Simulation summary

## orthorhombic WSTe (Imm2), free-standing 2D crystal, 2L
GW (G₀W₀@r2SCAN) results
calculated smallest direct gap: 1.814 eV

## ZrRb$_{2}$Br$_{6}$, (111)-oriented slab, roughly 12 angstroms thick, using the ordered phase's crystallographic axes, outermost rubidium atoms replaced by potassium
HISS results
calculated smallest direct gap: 4.482 eV

## monoclinic Mo$_{2}$SeTe$_{3}$ (Cm)
r2SCAN+rVV10 results
calculated smallest direct gap: 1.109 eV

## monoclinic Bi$_{4}$Sb$_{2}$Se$_{4}$Te$_{5}$ (Cm), free-standing 2D crystal, 2L
HSEsol results
calculated smallest direct gap: 0.852 eV

## Cd5S3Se2 (Immm), (100) surface, 7.7 Å film
SCAN+rVV10 results
calculated smallest direct gap: 0.484 eV

## monoclinic Sb$_{6}$S$_{2}$Te$_{7}$ (C2/m)
DFT-PBEsol results
calculated smallest direct gap: 0.269 eV

## Ca2Au2AsSb (P3m1), (11-20) surface, 4.5 Å film
hybrid DFT (HSE06) results
calculated smallest direct gap: 1.112 eV

## tetragonal Pb$_{2}$SeTe (I4$_{1}$/amd), (110) facet, 8.9-Å-thick slab
HISS results
calculated smallest direct gap: 1.686 eV
experiment: bulk PbSe0.5Te0.5 (alloy, Fm-3m): band gap = 0.3 eV (300 K, optical gap)

## Cu2ZrSSeTe (C2/m, #12), (001) surface plane, 21.1 Å thick film
hybrid DFT (HSE06) results
calculated smallest direct gap: 0.945 eV

## orthorhombic ZnCu$_{2}$GeS$_{2}$Se$_{2}$ (Pmn2$_{1}$)
DFT-PBEsol results
calculated smallest direct gap: 0.246 eV
experiment: ZnCu2GeS2Se2 (alloy, I-4): band gap = 1.69 eV (film, external quantum efficiency edge)

## Ca2NH (R-3m), (11-20) surface, 3.5 Å film
hybrid DFT (HSE06) results
calculated smallest direct gap: 2.112 eV

## monoclinic ZnCdSeTe (Cc), (010) facet, 4.3-Å-thick slab
hybrid DFT (HSE06) results
calculated smallest direct gap: 3.019 eV

## triclinic Ga$_{3}$InPAs$_{3}$ (P1), (010) facet, 4.0-Å-thick slab
hybrid DFT (HSE06) results
calculated smallest direct gap: 2.519 eV

## Pt2S3Se (P21/m), sheet, 2 layers
r2SCAN+D3(BJ) results
calculated smallest direct gap: 1.296 eV

## orthorhombic barium sulfate (Pnma)
HSE12+SOC results
calculated smallest direct gap: 8.672 eV

## orthorhombic Bi$_{2}$MgBa$_{2}$ (Cmc2$_{1}$), (110) facet, 19.2-Å-thick slab
DFT-PBEsol results
calculated smallest direct gap: 0.573 eV

## monoclinic GeSiN$_{2}$O (Cc), (010) facet, 8.5-Å-thick slab
DFT (r2SCAN) results
calculated smallest direct gap: 2.877 eV

## cubic francium astatide (Pm$\bar{3}$m)
DFT (r2SCAN) results
calculated smallest direct gap: 3.224 eV

## orthorhombic CsHO (Pnma), (100) facet, 4.4-Å-thick slab
HISS+SOC results
calculated smallest direct gap: 4.502 eV

## orthorhombic Zn$_{2}$Hg$_{3}$Te$_{5}$ (Imm2), (100) facet, 8.9-Å-thick slab
HSE12 results
calculated smallest direct gap: 1.926 eV

## monoclinic InAgMg$_{2}$S$_{4}$ (Cm), (010) facet, 4.1-Å-thick slab
hybrid DFT (HSE06) results
calculated smallest direct gap: 3.153 eV

## orthorhombic Ca$_{3}$BaGe$_{2}$ (Pmc2$_{1}$), (010) facet, 9.0-Å-thick slab
DFT-PBEsol results
calculated smallest direct gap: 0.155 eV

## monoclinic Zn$_{3}$CdS$_{2}$Se$_{2}$ (Cm), (010) facet, 7.9-Å-thick slab
DFT (r2SCAN) results
calculated smallest direct gap: 2.433 eV

## full-Heusler AuBa$_{2}$Sb
hybrid DFT (HSE06) results
calculated smallest direct gap: 1.352 eV

## Sr3SSe2 (Immm), (010) surface, 12.3 Å film
hybrid DFT (HSE06) results
calculated smallest direct gap: 3.247 eV

## tetragonal AgMgRbTe$_{2}$ (I$\bar{4}$m2), (100) facet, 9.0-Å-thick slab
hybrid DFT (HSE06) results
remark: doubtful: the cells may differ in a second way, such as a distortion that only some of them made, so their differences needn't come from the stated change
calculated smallest direct gap: 2.167 eV

## AgZnGaTe3 (Cm)
DFT (r2SCAN) results
calculated smallest direct gap: 0.479 eV

## monoclinic Zn$_{2}$Ag$_{2}$TeO$_{6}$ (C2/m)
N12-SX results
calculated smallest direct gap: 2.236 eV

## YSeO3F (P21/m), (010) surface, 3.5 Å film
DFT-PBEsol results
calculated smallest direct gap: 4.310 eV

## orthorhombic PdRb$_{2}$F$_{3}$Br (Amm2), (110) facet, 7.2-Å-thick slab
vdW-DF-C09 results
remark: doubtful: the cells may differ in a second way, such as a distortion that only some of them made, so their differences needn't come from the stated change
calculated smallest direct gap: 1.465 eV

## orthorhombic BiSF (Pnma), free-standing 2D crystal, 3L
HISS+SOC results
calculated smallest direct gap: 2.450 eV
m$_{h}$* (harmonic average over directions): 3.840 m_e

## orthorhombic Cd$_{2}$STe (Pmc2$_{1}$), (010) facet, 7.5-Å-thick slab
DFT (LDA) results
calculated smallest direct gap: 0.923 eV